Computed values

GGA-PBE run on Ca3PCl3 in Pm-3m, #221 finished: mean atomic volume = 27 Å3/atom; vs expt.: volume = 26.22 Å³/atom (diffraction)
r²SCAN run on SnCu3 in Pm-3m, #221 finished: calculated band gap Eg = 0.0 eV; vs expt.: SnCu3 (phase not stated): band gap = 0 eV (a metal, no gap)